Benchmark for A15 Cr3Si

Thermal expansion at 300 K: measured: 10.5 10⁻⁶/K (A15) | calculated: DFT-PBEsol 6.325 10⁻⁶/K; PET-OMAD-S (machine-learned potential) 6.72 10⁻⁶/K
C12: measured: 98.7 GPa | calculated: revTPSS 137 GPa; PET-OMat-S (machine-learned potential) 136.9 GPa; DFT-PBEsol 142 GPa; DFT-PBE 129.1 GPa; rev-vdW-DF2 135 GPa; DFT-r2SCAN 28 GPa; BEEF-vdW 127 GPa; vdW-DF-cx 139 GPa; PBE+D3 136 GPa; DFT (LDA) 154 GPa; PET-OMAD-S (machine-learned potential) 126.3 GPa; optB88-vdW 133 GPa; r2SCAN+rVV10 36.4 GPa; AM05 140 GPa
Young's modulus: measured: 351 GPa; 350 GPa; 342 GPa (single crystal, Voigt-Reuss mean of ultrasonic elastic constants) | calculated: PBE0 176 GPa; HSEsol 187 GPa; vdW-DF3-opt2 392 GPa; DFT-HSE06 171 GPa; PBE+D3 417 GPa; DFT-r2SCAN 353 GPa; LAK 264 GPa; r2SCAN+rVV10 371 GPa; B3LYP 145 GPa; r2SCAN0 181 GPa; AM05 422 GPa; BEEF-vdW 385 GPa; DFT (LDA) 428 GPa; DFT-PBE 384 GPa
C44: measured: 129 GPa; 128.7 GPa (single crystal, ultrasonic wave speeds) | calculated: vdW-DF-cx 149 GPa; AM05 157 GPa; revPBE+D3 161 GPa; vdW-DF2 120 GPa; DFT-r2SCAN 149 GPa; LAK 120 GPa; DFT-PBEsol 154 GPa; rev-vdW-DF2 143 GPa; r2SCAN+D4 154 GPa; DFT (LDA) 158 GPa; DFT-PBE 143 GPa; PET-OMAD-S (machine-learned potential) 144.3 GPa; RPBE 138 GPa; optB86b-vdW 144 GPa
Lattice constant a: measured: 4.564 Å (A15, X-ray diffraction) | calculated: RPBE 4.541 Å; BLYP 4.565 Å; rev-vdW-DF2 4.492 Å; SCAN 4.483 Å; revPBE 4.533 Å; DFT-PBEsol 4.465 Å; MS2 4.476 Å; r2SCAN+rVV10 4.491 Å; vdW-DF3-opt2 4.487 Å; DFT-r2SCAN 4.48 Å; AM05 4.461 Å; DFT (LDA) 4.427 Å; vdW-DF2 4.584 Å; DFT-PBE 4.512 Å